{"compound": "HfPd5Al", "space_group": "No. 123", "method": "PBEsol", "remark": "without LO-TO splitting", "highest zone-center phonon frequency [cm-1]": 346}
{"compound": "Ca4H6BrCl", "space_group": "No. 12", "system": "(010) in-plane biaxial strain of +1.5%, no out-of-plane cell relaxation", "method": "r²SCAN+D3(BJ)", "remark": "without LO-TO splitting", "highest zone-center phonon frequency [cm-1]": 1154}
{"compound": "Sr2RuHgO6", "space_group": "No. 12", "system": "keeping the Sr2RuZnO6 lattice", "method": "PBEsol", "remark": "without LO-TO splitting", "highest zone-center phonon frequency [cm-1]": 753}
{"compound": "NiCu3Mg2", "space_group": "P-3m1", "method": "PET-OMat-S (machine-learned potential)", "remark": "without LO-TO splitting", "highest zone-center phonon frequency [cm-1]": 274}
{"compound": "CoMo3", "space_group": "No. 71", "system": "+1% [001] uniaxial strain, lateral dimensions fixed", "method": "EAM (force field)", "remark": "without LO-TO splitting", "highest zone-center phonon frequency [cm-1]": 263}
{"compound": "TlNbOBr4", "space_group": "No. 5", "system": "at a pressure of 4 GPa", "method": "rVV10", "remark": "without LO-TO splitting", "highest zone-center phonon frequency [cm-1]": 600}
{"compound": "Li2SnSe3", "space_group": "No. 44", "method": "B3LYP", "remark": "without LO-TO splitting", "highest zone-center phonon frequency [cm-1]": 330}
{"compound": "V4WOs", "space_group": "No. 65", "method": "PET-OMat-S (machine-learned potential)", "remark": "without LO-TO splitting", "highest zone-center phonon frequency [cm-1]": 334}
{"compound": "NiCuAl2", "space_group": "No. 123", "system": "keeping the NiPtAl2 lattice", "method": "r2SCAN", "remark": "without LO-TO splitting", "highest zone-center phonon frequency [cm-1]": 323}
{"compound": "Be2CdZn2Te5", "space_group": "No. 160", "method": "SevenNet-l3i5 (machine-learned potential)", "remark": "without LO-TO splitting", "highest zone-center phonon frequency [cm-1]": 407}
{"compound": "Al5AsSb4", "space_group": "No. 160", "system": "shear strain of +2.25% between the [0001] and [11-20] directions", "method": "r2SCAN", "remark": "without LO-TO splitting", "highest zone-center phonon frequency [cm-1]": 359}
{"compound": "CoNiCuAl2", "space_group": "No. 156", "system": "shear strain of +1.5% between the [0001] and [1-100] directions", "method": "r2SCAN", "remark": "without LO-TO splitting", "highest zone-center phonon frequency [cm-1]": 407}
{"compound": "Sr2Au3Pb", "space_group": "R-3m", "system": "on the lattice of Sr2Au3Ge", "method": "PBEsol", "remark": "without LO-TO splitting", "highest zone-center phonon frequency [cm-1]": 189}
{"compound": "trigonal BaSi2", "space_group": "No. 164", "system": "(10-10) biaxial strain, ε = +0.75%", "experiment": "BaSi2 (orthorhombic, Pnma): highest zone-centre phonon 486 cm⁻¹ (film, Raman microscopy)", "method": "HSE06", "remark": "without LO-TO splitting", "highest zone-center phonon frequency [cm-1]": 409}
{"compound": "InAlTe2", "space_group": "No. 140", "method": "PBEsol", "remark": "without LO-TO splitting", "highest zone-center phonon frequency [cm-1]": 330}
{"compound": "TaNi5", "space_group": "P-62m", "system": "-4.5% uniaxial strain along [0001], other dimensions held", "method": "r2SCAN", "remark": "without LO-TO splitting", "highest zone-center phonon frequency [cm-1]": 355}
{"compound": "orthorhombic VIr", "system": "[010] axis strained uniaxially by +1.2%", "method": "HSE06", "remark": "without LO-TO splitting", "highest zone-center phonon frequency [cm-1]": 392}
{"compound": "VSnSSe3", "space_group": "No. 8", "method": "r²SCAN+D3(BJ)", "remark": "doubtful: the cells may differ in a second way, such as a distortion that only some of them made, so their differences needn't come from the stated change; without LO-TO splitting", "highest zone-center phonon frequency [cm-1]": 323}
{"compound": "Ga4InSb5", "space_group": "No. 44", "method": "PET-OMAD-S (machine-learned potential)", "remark": "without LO-TO splitting", "highest zone-center phonon frequency [cm-1]": 212}
{"compound": "Y3As2", "space_group": "No. 166", "method": "PBEsol", "remark": "without LO-TO splitting", "highest zone-center phonon frequency [cm-1]": 212}
{"compound": "CsRhTe2", "space_group": "R-3m", "method": "r2SCAN", "remark": "without LO-TO splitting", "highest zone-center phonon frequency [cm-1]": 191}
{"compound": "Bi2CrInO6", "space_group": "No. 146", "method": "PBEsol", "remark": "without LO-TO splitting", "highest zone-center phonon frequency [cm-1]": 625}
{"compound": "Ag4Li2InGa", "space_group": "Cmmm", "system": "on the lattice of Ag4Zn2InGa", "method": "PBEsol", "remark": "without LO-TO splitting", "highest zone-center phonon frequency [cm-1]": 354}
{"compound": "CdI2-type SiS2", "space_group": "P-3m1", "system": "+0.5% uniaxial strain along [11-20]", "experiment": "unstrained SiS2 (bulk chain structure of edge-sharing tetrahedra, Ibam): highest zone-centre phonon 630 cm⁻¹ (Raman)", "method": "BEEF-vdW", "remark": "without LO-TO splitting", "highest zone-center phonon frequency [cm-1]": 561}
{"compound": "LaRuIrB2", "space_group": "No. 119", "method": "HSE06", "remark": "without LO-TO splitting", "highest zone-center phonon frequency [cm-1]": 606}
{"compound": "SnGe12Si3", "space_group": "P3m1", "system": "+1.5% biaxial strain in the (0001) plane", "method": "PBEsol", "remark": "without LO-TO splitting", "highest zone-center phonon frequency [cm-1]": 381}
{"compound": "Ba3Sb2O8", "space_group": "No. 166", "system": "keeping the Ba3As2O8 lattice", "method": "r²SCAN+D3(BJ)", "remark": "without LO-TO splitting", "highest zone-center phonon frequency [cm-1]": 827}
{"compound": "WCo2Cu", "space_group": "No. 139", "system": "keeping the WRh2Cu lattice", "method": "HSE06", "remark": "doubtful; without LO-TO splitting", "highest zone-center phonon frequency [cm-1]": 230}
{"compound": "AuO2F6", "space_group": "P-1", "system": "at 4 GPa", "method": "HSE06+D3(BJ)", "remark": "without LO-TO splitting", "highest zone-center phonon frequency [cm-1]": 2020}
{"compound": "HfSe3", "space_group": "No. 11", "system": "[010] axis strained uniaxially by +0.75%", "experiment": "unstrained HfSe3 (type B, P21/m): highest zone-centre phonon 296 cm⁻¹ (Ag diatomic stretching mode, Raman scattering)", "method": "r²SCAN+D3(BJ)", "remark": "without LO-TO splitting", "highest zone-center phonon frequency [cm-1]": 294}
{"compound": "NaBaHgAs", "space_group": "F-43m", "method": "PET-OMAD-S (machine-learned potential)", "remark": "without LO-TO splitting", "highest zone-center phonon frequency [cm-1]": 133}
{"compound": "ZrPd3", "space_group": "No. 221", "method": "optB86b-vdW", "remark": "without LO-TO splitting", "highest zone-center phonon frequency [cm-1]": 200}